According to r2SCAN, DyScS3 (space group Pnma, #62) has a volume of 21.2 Å³/atom.
At the r2SCAN level, the (11-3) surface of NaCa2OsO6 (space group P2_1/c, #14) shows a surface energy of 0.83 J/m2.
At the r²SCAN+rVV10 level, Ge5Te4Se (space group I4/mmm, #139) shows a bulk modulus of 54 GPa. In the lab, Ge5Te4Se (alloy, R3m) shows a bulk modulus of 45 GPa (synchrotron powder XRD in a diamond anvil cell).
At the Boltzmann equation in r²SCAN+U level, BaLaSmCuO5 (space group Cmmm, #65) shows a share of the lattice thermal conductivity that is tunnelling between modes at 300 K by the Boltzmann equation in r2SCAN+U of 16.16 % and a mean width of the phonons, as a share of their frequency, at 300 K by the Boltzmann equation in r2SCAN+U of 3.05 %.
According to r²SCANh, of the electrons alone, at long wavelengths, AgAl3As2Te2 (space group P-4m2, #115) has a birefringence of 0.058 and a refractive index of 2.754.
At the r2SCAN level, β-dicalcium silicate shows a share of the positive part of the expansion at 300 K that modes with a negative Grüneisen parameter cancel, by r2SCAN of 0.00 %, a mean linear thermal expansion at 300 K in the full quasi-harmonic approximation by r2SCAN of 13.0 10⁻⁶/K and a product of Young's modulus and the square of r2SCAN's mean linear expansion at 300 K of 21.3 J/(m³ K²). As measured, Ca2SiO4 (P21/c) has a linear thermal expansion coefficient of 14.36 10⁻⁶/K (β, 298 to 1273 K).
According to r²SCAN+rVV10, Er5Al (space group P-62m) has a shear modulus of 25 GPa and a Young's modulus of 64 GPa.
According to r²SCAN+rVV10, from the optical spectrum, Cu3TeSe4 (space group Cmmm, #65) has a plasma energy of the free electrons of 4.92 eV.
According to HSE06, Mg2ScSbO6 (space group R3, #146) has a calculated least direct gap of 5.79 eV.
According to r2SCAN, Sc12Co5Al (space group Immm, #71) has a magnetic moment of 0.00 μB/atom.
At the r²SCAN, without spin-orbit coupling, over all directions level, RbAlS3 (space group Cc) shows an electron effective mass of 2.29 m_e.
At the r2SCAN level, Ti4Al3 (space group P6/mmm) shows a spin polarisation of the current, negative for the minority spin of 0.00 %, a lowest plasma frequency of any direction of 3.01 eV, a highest plasma frequency of any direction of 4.42 eV, a resistivity times mean free path of 16.6 10⁻¹⁶ Ω m², a resistivity times mean free path, along the best axis of 11.6 10⁻¹⁶ Ω m² and a resistivity times mean free path, along the worst axis of 21.1 10⁻¹⁶ Ω m².
At the r2SCAN level, the (100) surface of tetragonal thallium monoselenide shows a surface energy of 0.20 J/m2.
According to a model fitted to full electron-phonon transport (PBEsol, on bands fitted to HSE06's), hexagonal lithium antimonide (carriers: electrons) has a best power factor with electrons, as a mean over directions, by a model fitted to full matrix elements of 7.9 μW/(cm K²).
At the r2SCAN level, Na4CdO3 (space group Cc, #9) shows a formation energy of -1.33 eV/atom.
According to r2SCAN, Y2MnS4 (space group Cmc21) has a formation energy of -2.01 eV/atom.